First-principles data

monoclinic AlCa2F8 (C2/m, monoclinic), +3% [100]/[010] shear strain by DFT-r2SCAN → N(E) within ~0.4 eV of EF 1.055 states/eV per atom, E_strained − E_unstrained 0.568 meV/atom, shear component of the stress tensor 0.478 GPa
trigonal Hf2ZrS2Se4 (P3m1, trigonal) by rVV10 → atomic volume 24.8 Å³ per atom
tetragonal GaAl2CuLa (I4mm, tetragonal), biaxial ε∥ = -3%, (001) plane by PBEsol+D3(BJ) → atomic volume 17.8 Å³ per atom
cubic AlIrV6 (Pm-3, cubic) by DFT-PBEsol → min. optical phonon freq. at Γ (imag. as negative) 146.8 cm^-1, electron-phonon mass enhancement parameter λ 0.578, electronic MFP λe (T = 300 K) 2.548 nm
orthorhombic GaAg2SrGe (Imm2, orthorhombic), in the SrZn2GaGe lattice by r²SCAN-L → N(E) within ~0.2 eV of EF 0.359 states/eV per atom
tetragonal Cu4NiCo (P4/mmm, tetragonal) by BLYP → net magnetization 0.26 μB/atom
rhombohedral LuH2I (R-3m, rhombohedral) by rVV10 → elastic stiffness constant C13 9.34 GPa, elastic stiffness constant C33 54.39 GPa, elastic stiffness constant C44 8.64 GPa, ν_VRH 0.270
tetragonal In2CdGeN4 (I-42m, tetragonal) by TASK → electron effective mass m* 0.10 m_e
orthorhombic SnCdCu2S2Te2 (Fmm2, orthorhombic), under an applied pressure of 0.5 GPa by PET-OMat-S (machine-learned potential) (remark: without LO-TO splitting) → maximum zone-center phonon frequency (no LO-TO splitting) 276 cm^-1
trigonal PtHf2S2Se4 (P3m1, trigonal) by DFT-HSE06 → calculated band gap 0.87 eV
2H-SnS2, +1.5% [11-20]/[1-100] shear strain by PBE0 → calculated lowest direct bandgap 3.395 eV; vs measured: unstrained SnS2 (P-3m1): smallest direct gap = 2.88 eV (optical measurement)
tetragonal Mo5Nb2Ti (I4/mmm, tetragonal) by DFT-PBEsol → electrical resistivity at 300 K 5.8 uOhm cm
triclinic GaTeH (P-1, triclinic) by r²SCAN+rVV10 → min. optical phonon freq. at Γ (imag. as negative) 43.31 cm^-1
orthorhombic Pb4CdS2Se3 (Imm2, orthorhombic), in the CdHg4S2Se3 lattice by DFT-PBEsol (remark: without LO-TO splitting) → maximum zone-center phonon frequency (no LO-TO splitting) 278 cm^-1
BaPdZnIn (R3m), on the lattice of BaAuZnIn by DFT-PBEsol (remark: without LO-TO splitting) → maximum zone-center phonon frequency (no LO-TO splitting) 169 cm^-1
orthorhombic Zr3Ge3Ta2C2 (Fmmm, orthorhombic) by DFT-r2SCAN → calculated density 8.744 g/cm^3, mean NN distance 2.304 Å, a-axis lattice constant 7.880 Å, lattice constant b 8.907 Å, lattice constant c 9.497 Å, average bond length from Zr to its 2 closest atoms 2.244 Å
tetragonal LaMgGe2 (P4/mmm, tetragonal) by MACE-MPA-0 (machine-learned potential) → min. optical phonon freq. at Γ (imag. as negative) 45.40 cm^-1
NiAl3 (C2/m) by DFT-PBEsol → calculated band gap 0.00 eV; vs measured: NiAl3 (Pnma): band gap = 0 eV (metallic, no gap)
rhombohedral FeSrF6 (R-3, rhombohedral) by DFT-r2SCAN (remark: doubtful: two programs disagree under PBEsol) → atomic volume 14.6 Å³ per atom
orthorhombic Zn2Mg2S3Te (Amm2, orthorhombic), -1.2% uniaxial strain parallel to [010] by DFT-r2SCAN → min. optical phonon freq. at Γ (imag. as negative) 51.92 cm^-1, average high-frequency dielectric constant 5.057, orientationally averaged refractive index in the long-wavelength limit 2.249
InGa2Al2Sb5 (Cm) by DFT-r2SCAN → atomic volume 30.3 Å³ per atom
alpha-Pt2Si, +5.4% [110]/[001] shear strain by DFT-HSE06 (remark: without LO-TO splitting) → maximum zone-center phonon frequency (no LO-TO splitting) 363 cm^-1
trigonal Hf3C2F (P-3m1, trigonal) by DFT-HSE06 → N(E) within ~0.2 eV of EF 0.236 states/eV per atom
tetragonal ZnInY4 (P4/mmm, tetragonal) by OFR2 → N(E) within ~0.2 eV of EF 1.173 states/eV per atom
tetragonal ordered In0.5Al0.5P (P-4m2, tetragonal) by DFT-r2SCAN → atomic volume 23.0 Å³ per atom
ZrHfN2 (R-3m) by DFT-PBEsol → heat of formation -1.91 eV atom⁻¹
orthorhombic Zn3Cd2S3Se2 (Imm2, orthorhombic), +3% (010) biaxial strain, out-of-plane dimension fixed by DFT-r2SCAN → ε(0) 10.3
tetragonal AuYP2 (I-4m2, tetragonal) by DFT (LDA) → heat of formation -0.80 eV atom⁻¹
Nb4N5 (I4/m) by BLYP → calculated band gap 0.00 eV
monoclinic MgSr5S6 (C2/m, monoclinic) by GW (G₀W₀@r²SCAN) → calculated band gap 4.29 eV
rhombohedral ZrBi2SrO6 (R3, rhombohedral), under an applied pressure of 4 GPa by DFT-HSE06 → calculated lowest direct bandgap 4.214 eV
trigonal ThCu2Sb2 (P-3m1, trigonal) by HISS+SOC (remark: without LO-TO splitting) → maximum zone-center phonon frequency (no LO-TO splitting) 194 cm^-1